Al2(C8H22N2)(PO4)2F2 (P-1): calculated and measured properties

Volume: calculated: r2SCAN+rVV10 9.15 Å³/atom; r2SCAN+D4 9.25 Å³/atom | experiment: 9.65 Å³/atom (293 K, diffraction)